First-principles data

| Formula | Space group | Case | Theory | Remark | Result | experimental value |
|---|---|---|---|---|---|---|
| CaN<sub>2</sub>Si | Pbca, orthorhombic | - | rev-vdW-DF2 | - | unit cell dimension a 5.117 angstrom; lattice parameter b 10.187 angstrom; unit-cell edge length c 14.857 angstrom | a = 5.123, b = 10.207, c = 14.823 Å (150 K, X-ray diffraction, on the paper's own axes) |
| K2ZnSn2Se6 | P4/ncc | on the r2SCAN+rVV10 structure | HSE06 | - | computed direct band gap 2.54 eV | - |
| Ba<sub>2</sub>InSe<sub>5</sub>Y | Cmc2<sub>1</sub>, orthorhombic | - | LDA | - | volume 27.9 Å^3/atom | volume = 29.37 Å³/atom (153 K, diffraction) |
| DyCuGe | P63mc | - | PBE+D3 | - | heat of formation -0.72 eV/atom | - |
| hcp Mg | P6<sub>3</sub>/mmc, hexagonal | - | vdW-DF3-opt2 | the same as without the splitting, since it has no polar mode | highest vibrational frequency at Γ including longitudinal-transverse optical splitting 244 1/cm | - |
| hexagonal close-packed Tc | - | - | PBE0 | - | bulk elastic modulus 345 GPa | bulk modulus = 281 GPa |
| FLi | Fm-3m, cubic | - | PBE | - | longitudinal acoustic velocity (v<sub>L</sub>) 7.09 km/s; S-wave velocity V<sub>S</sub> 4.25 km/s; Θ<sub>D</sub> 681 K | longitudinal speed of sound = 7.323 km/s (isotropic speed), transverse speed of sound = 4.285 km/s (rock salt, 297 K, adiabatic, Hill average from single-crystal constants, resonance), Debye temperature = 732 K (measured at about half the Debye temperature) |
| BaFeSi4O10 | P4/ncc | - | PBE | - | spin contribution to the Fe magnetic moment 3.33 Bohr magnetons | - |
| BaB6 | Pm-3m | - | LAK | - | volume 11.3 Å^3/atom | volume = 11.11 Å³/atom (diffraction) |
| Sr-åkermanite (MgO<sub>7</sub>Si<sub>2</sub>Sr<sub>2</sub>) | P-42<sub>1</sub>m, tetragonal | - | PBE | - | heat of formation -2.98 eV/atom | formation enthalpy = -921.74 kcal/mol (298 K) |
| GdC2 | I4/mmm | - | HSEsol | - | volume 14.1 Å^3/atom | - |
| layered perovskite Nb<sub>2</sub>O<sub>7</sub>Sr<sub>2</sub> | Cmc2<sub>1</sub>, orthorhombic | - | B3LYP | - | unit cell dimension a 3.965 angstrom; lattice parameter b 27.374 angstrom; unit-cell edge length c 5.797 angstrom | a = 3.933, b = 26.726, c = 5.683 Å (on the paper's own axes) |
| kagome metal Bi<sub>5</sub>CsTi<sub>3</sub> | - | - | LAK, Reuss's bound, as under hydrostatic pressure | - | bulk elastic modulus 18 GPa | - |
| full-Heusler GeLiPd<sub>2</sub> | - | - | vdW-DF2 | - | volume 15.6 Å^3/atom | - |
| diamond-cubic Ge | - | - | RPBE | - | unit cell dimension a 5.816 angstrom | a = 5.658 Å (diamond, table headed low temperature) |
| cubic perovskite CoF<sub>3</sub>K | - | - | revPBE | - | unit cell dimension a 4.181 angstrom | a = 4.069 Å (cubic perovskite, single crystal, 293 K, X-ray diffraction) |
| H<sub>3</sub>NaO<sub>6</sub>Se<sub>2</sub> | P2<sub>1</sub>/c, monoclinic | - | revPBE+D3 | - | heat of formation -1.01 eV/atom | formation enthalpy = -1316.6 kJ/mol (single crystal, 298.15 K, solution/reaction calorimetry) |
| orthorhombic S<sub>2</sub>Si | - | - | r²SCAN+D3 | - | heat of formation -0.75 eV/atom | formation enthalpy = -250.6 kJ/mol, or -0.8658 eV/atom (298 K) |
| rock-salt KCl | Fm-3m | - | PBE0 | - | heat of formation -2.10 eV/atom | formation enthalpy = -435.9 kJ/mol, or -2.259 eV/atom (sylvite, 298 K) |
| Cs2CdGe3Se8 | P212121 | - | RPBE | it relaxed far from the starting structure | volume 40.3 Å^3/atom | volume = 31.10 Å³/atom (293 K, diffraction) |
| Al<sub>2</sub>Co<sub>3</sub>O<sub>12</sub>Si<sub>3</sub> garnet | - | - | r²SCAN+U | - | bulk elastic modulus 187 GPa | - |
| SrBi2Nb2O9 | Cmc21 | - | BLYP | - | highest vibrational frequency at Γ including longitudinal-transverse optical splitting 819 1/cm | - |
| GeLi<sub>2</sub>O<sub>3</sub> | Cmc2<sub>1</sub>, orthorhombic | - | PBE+D3 | - | orientation-averaged shear modulus G 42.4 GPa; tensile modulus (isotropic) 107 GPa; ν<sub>iso</sub> 0.262; C11 133 GPa; C12 48.8 GPa; C13 48.9 GPa | - |
| Na3Sn2ClF6 | R-3c | - | AM05 | - | unit cell dimension a 5.818 angstrom; unit-cell edge length c 44.154 angstrom | a = 5.741, c = 43.503 Å (296 K, X-ray diffraction) |